## PrBi₆Te [P4/nmm, no. 129]
r²SCAN results
remark: 4f moments left out
net magnetization: 0.00 Bohr magnetons per atom

## CdHfO3 [Pnma]
r²SCAN results
calculated E_gap: 3.09 eV

## RbBaAuO₂ [Cmmm, no. 65]
r²SCAN results
calculated E_gap: 1.41 eV

## CsAgF4 [P-62m]
r²SCAN results
mean atomic volume: 19.0 Å³ per atom

## NaAcPb2 [Fm-3m]
r2SCAN+rVV10 results
mean atomic volume: 31.9 Å³ per atom

## NaLiAg2I4 [I-4m2]
r²SCAN results
net magnetization: 0.00 Bohr magnetons per atom

## PtTeSe [P3m1]
r2SCAN+D4 results
mean atomic volume: 22.8 Å³ per atom

## silver cyanate [P2₁/m, no. 11]
HSE results
calculated minimum vertical gap between the valence and conduction bands: 4.67 eV

## YCu₂O₄ [C2/c, no. 15]
r²SCAN results
mean atomic volume: 10.8 Å³ per atom

## NaBiGe2O6 [R3]
r²SCAN results
net magnetization: 0.00 Bohr magnetons per atom

## Y(IO₃)₂Cl [P6̄m2, no. 187]
r2SCANh results
mean atomic volume: 32.1 Å³ per atom

## KBa₂Ag₆ [P6/mmm, no. 191]
r²SCAN results
modulus of rigidity: 14 GPa
Young's modulus: 38 GPa

## CaZn₂N₂ [P6₃/mmc, no. 194]
r²SCAN results
heat of formation: -0.50 eV/atom

## KLaP₂S₆ [Pc, no. 7]
r²SCAN results
heat of formation: -1.17 eV/atom

## iron(II) sulfide [C2, no. 5]
r2SCAN+rVV10 results
mean atomic volume: 18.3 Å³ per atom
observed: FeS (P-62c): volume = 15.10 Å³/atom (diffraction)

## lithium borohydride [I4̄2m, no. 121]
r²SCAN results
calculated minimum vertical gap between the valence and conduction bands: 7.71 eV

## 2H-tungsten sulfoselenide
r2SCAN+rVV10 results
mean atomic volume: 19.6 Å³ per atom

## sodium lanthanum sulfide [P3̄m1, no. 164]
r2SCAN+rVV10 results
heat of formation: -2.10 eV/atom

## RbPtAuSe₂ [Cmcm, no. 63]
r2SCAN+rVV10 results
net magnetization: 0.00 Bohr magnetons per atom

## Lu₂NbO₅(OH) [P1̄, no. 2]
HSE results
calculated minimum vertical gap between the valence and conduction bands: 5.12 eV

## Ag2MgTe2 [P-3m1]
r²SCAN results
mean atomic volume: 25.3 Å³ per atom

## Pd₂Sn₃Sb [P4̄m2, no. 115]
r²SCAN results
incompressibility: 89 GPa

## sodium ferrite [C2/c, no. 15]
r2SCAN+U results
net magnetization: 0.00 Bohr magnetons per atom
observed: NaFeO2 (R-3m): saturation moment per atom = 1.25 μB (in a saturating field, pulsed-field magnetization to 25 T)

## Cs2CrSnCl6 [I4/mmm], double counting: following, kelvin: 600
PBEsol+DMFT at 600 K, paramagnetic results
largest dynamically screened local magnetic moment along a single axis in the paramagnetic phase (DMFT): 3.9 μB

## Cs₂CuFeO₄ [I4̄, no. 82]
r2SCAN+rVV10 results
calculated density: 5.29 g cm⁻³
E_compound − E_competing phases: 70 meV atom⁻¹
cohesion energy: 4.18 eV/atom
DOS at EF: 0.27 per eV per atom

## TlRu₂O₄(AsO₄) [C2, no. 5]
r²SCAN results
heat of formation: -1.08 eV/atom

## Na₃MoO₃N [Pmn2₁, no. 31]
r²SCAN results
mean atomic volume: 15.7 Å³ per atom
observed: volume = 15.96 Å³/atom (diffraction)

## BaFeO₃ [R3m, no. 160]
r²SCAN results
mean atomic volume: 13.0 Å³ per atom
observed: volume = 13.08 Å³/atom (293 K, diffraction)

## K₂BaO₂ [P4₂/nmc, no. 137]
HSE results
heat of formation: -1.54 eV/atom

## BiSBr [Pnma]
HSE06+D3 results
calculated E_gap: 2.63 eV
observed: optical gap = 1.96 eV (optical absorption)

## LiRaPt [P6₃/mmc, no. 194]
r²SCAN results
heat of formation: -0.55 eV/atom

## CsYW₂O₈ [P4/nnc, no. 126]
an optimally tuned hybrid with spin-orbit coupling results
calculated E_gap: 6.99 eV